According to r2SCAN, Lu5YCu4 in Cm has a cell volume per atom of 22.1 Å^3/atom.
At the r2SCAN+rVV10 level, BaGeAs2 in I-42d shows a cell volume per atom of 27.9 Å^3/atom.
According to r2SCAN, LiZn4As3 in Ibca, orthorhombic has a cell volume per atom of 19.2 Å^3/atom.
At the PBEsol level, LiCuSn in P63/mmc, hexagonal shows a cell volume per atom of 16.4 Å^3/atom.
According to r2SCAN+rVV10, KSbBr2Cl2 in P2/c, monoclinic has a cell volume per atom of 31.6 Å^3/atom.
When SbOCl (P21/c) is measured, the volume is 22.66 Å³/atom (diffraction). At the r2SCAN+D4 level, SbOCl in Pnma shows a cell volume per atom of 24.4 Å^3/atom.
Measurements on Cs2PdC2 (P-3m1) find a volume of 29.02 Å³/atom (diffraction). At the r2SCAN level, Cs2PdC2 in P-3m1, trigonal shows a cell volume per atom of 29.5 Å^3/atom.
At the r2SCAN+rVV10 level, NaLi2NbSe4 in I-42m, tetragonal shows a cell volume per atom of 20.9 Å^3/atom.
At the r2SCAN level, Li2GeTeO6 in R3 (no spin) shows a cell volume per atom of 9.4 Å^3/atom.
At the r2SCAN+rVV10 level, Rb2K2I in P-3m1, trigonal shows a cell volume per atom of 69.1 Å^3/atom.
According to r2SCAN, Cs3Ag2Pb2Cl9 in Cmce, orthorhombic has a cell volume per atom of 33.1 Å^3/atom.
Experimentally, V2O5 (Pmmn) has a volume of 12.80 Å³/atom (292 K, diffraction). At the r2SCAN+rVV10 level, V2O5 in C2/c, monoclinic shows a cell volume per atom of 10.1 Å^3/atom.